First-principles data

DFT (r2SCAN) run on PdTl2Br4 [P4/mmm], neutral Br-on-Pd antisite, cell size N_atoms = 28 finished: theoretical widest band gap in the vicinity of the Fermi level = 1.067 eV, theoretical gap between the highest occupied and lowest unoccupied levels = 0.000 eV
r2SCAN0 run on huntite-type Al3TmB4O12, N-for-O substitution (site 1 of 3), 1/24 substitution (remark: doubtful) finished: theoretical widest band gap in the vicinity of the Fermi level = 5.186 eV
DFT (PBEsol) run on Gd4Ca3O9 [R3] finished: theoretical widest band gap in the vicinity of the Fermi level = 2.471 eV, theoretical gap between the highest occupied and lowest unoccupied levels = 2.471 eV
hybrid DFT (HSE06) run on Be2SeTe [I-42d], I substituting for Te, 1 in 16 finished: theoretical widest band gap in the vicinity of the Fermi level = 2.777 eV, theoretical gap between the highest occupied and lowest unoccupied levels = 0.000 eV
r2SCAN+D4 run on Cs3RbCu2P2 [Pm] finished: theoretical widest band gap in the vicinity of the Fermi level = 0.944 eV, theoretical gap between the highest occupied and lowest unoccupied levels = 0.944 eV
r2SCAN+rVV10 run on RbGeO6I [P312], neutral O vacancy defect, cell size N_atoms = 27 finished: theoretical widest band gap in the vicinity of the Fermi level = 2.755 eV, theoretical gap between the highest occupied and lowest unoccupied levels = 2.755 eV
DD-RSH-CAM run on ZrSn3S7Se [P3m1] finished: theoretical widest band gap in the vicinity of the Fermi level = 1.597 eV, theoretical gap between the highest occupied and lowest unoccupied levels = 1.597 eV
r2SCANh run on AgAlO2 [P63/mmc], As substituting for Al, 5.56% As finished: theoretical widest band gap in the vicinity of the Fermi level = 1.727 eV, theoretical gap between the highest occupied and lowest unoccupied levels = 1.727 eV [experiment: undoped AgAlO2 (Pna21): band gap = 2.83 eV]
r2SCAN+rVV10 run on glaserite-type Mo2NaK3O8 [P-3m1] finished: theoretical widest band gap in the vicinity of the Fermi level = 4.932 eV, theoretical gap between the highest occupied and lowest unoccupied levels = 4.932 eV
MGGAC run on OsCs2O2Cl4 [I4/mmm], S-for-Cl substitution, S doping level: 6.25% finished: theoretical widest band gap in the vicinity of the Fermi level = 1.596 eV, theoretical gap between the highest occupied and lowest unoccupied levels = 1.596 eV
hybrid DFT (HSE06) run on FeRb2Se2O6 [R-3m] (remark: doubtful) finished: theoretical widest band gap in the vicinity of the Fermi level = 3.808 eV
PBE0 run on CuCs5O2Te [P4/mmm], Cd-for-Cu substitution, 1/4 substitution finished: theoretical widest band gap in the vicinity of the Fermi level = 1.383 eV, maximum local spin moment = 0.037 μB